Simulation summary

HSE06+D3 predicts that YCo₃B₂ [P6/mmm] (remark: in its own antiferromagnetic order) has a net spin moment of 0.0 μB per atom.
When Tm (P63/mmc) is measured, the saturation moment per atom is 7.12 μB (observed saturation moment). optB86b-vdW gives hexagonal close-packed thulium (remark: 4f moments left out) a net spin moment of 0.0 μB per atom.
BEEF-vdW gives layered LiVO₂ (remark: in its own antiferromagnetic order) a net spin moment of 0.0 μB per atom.
In experiments on CdSnP2 (I-42d), the band gap is 1.17 eV (chalcopyrite, 298 K, direct). r2SCANh gives chalcopyrite cadmium tin diphosphide [I-42d] (on the r2SCAN+rVV10 structure) a theoretical Eg of 1.3 eV.
As measured, Cs2HgSn3Se8 (P212121) has a band gap of 1.96 eV (orthorhombic). HSE06+D3 gives Cs₂HgSn₃Se₈ [P2₁2₁2₁] a theoretical smallest valence-to-conduction band separation at the same k-point of 1.85 eV.
HSE predicts that ordered Ba₀.₆Sr₀.₄TiO₃ [C2/m] has a cell parameter a of 16.726 Å, a lattice parameter b of 5.580 Å, a c lattice constant of 6.834 Å and a unit cell parameter beta of 105.80 degrees.
PBEsol, harmonic, on the crystal relaxed again in that predicts that titanium(III) nitride (TiN) has a zone-centre transverse optical phonon frequency of 535 1/cm.
As measured, YAu2 (I4/mmm) has a formation enthalpy of -253.8 kJ/mol (high-temperature direct synthesis calorimetry). BEEF-vdW predicts that YAu₂ [I4/mmm] has an enthalpy of formation of -0.9 eV per atom.
GGA-PBE predicts that α-potassium ytterbium double tungstate (remark: without LO-TO splitting) has a highest Γ-point phonon frequency of 899 1/cm.
As measured, TiC (Fm-3m) has a = 4.328 Å (B1 (NaCl), MC_x). B3LYP gives rock-salt titanium(IV) carbide [Fm-3m] a cell parameter a of 4.343 Å.
Experiment gives KFeO2 (Pbca) a volume of 15.55 Å³/atom (diffraction). rVV10 gives potassium monoferrite (KFeO₂) [Pbca] an average volume per atom of 16 Å³ per atom.
HSE predicts that Cs2ZnGe3Se8 [P212121] has an enthalpy of formation of -0.8 eV per atom.
As measured, AgI (P63mc) has a C33 of 35.4 GPa (β, single crystal, 298 K, constant electric field), a C44 of 3.73 GPa (β, single crystal, 298 K, constant electric field) and a C66 of 3.99 GPa (wurtzite, 298 K). r2SCAN+rVV10 gives β-AgI [P63mc] an elastic modulus C33 of 42.7 GPa, an elastic modulus C44 of 3.4 GPa and an elastic modulus C66 of 3.5 GPa.
Measurements on BiMn2O5 (Pbam) find a = 7.54, b = 8.534, c = 5.766 Å (diffraction, on the paper's own axes). r2SCAN0 predicts that mullite-type BiMn₂O₅ has a cell parameter a of 7.555 Å, a lattice parameter b of 8.483 Å and a c lattice constant of 5.714 Å.
In experiments on NbC (Fm-3m), the zone-centre TO phonon is 17 THz (zone-centre optical mode, TO and LO not distinguished). r²SCAN gives rock-salt columbium carbide (remark: without LO-TO splitting) a highest Γ-point phonon frequency of 511 1/cm.
When Pb5S2I6 (C2/m) is measured, the optical gap is 2.0 eV (approximate value, reflection spectra). G0W0 from PBE gives Pb₅S₂I₆ [C2/m] (on the r2SCAN+rVV10 structure) a theoretical smallest valence-to-conduction band separation at the same k-point of 2.56 eV.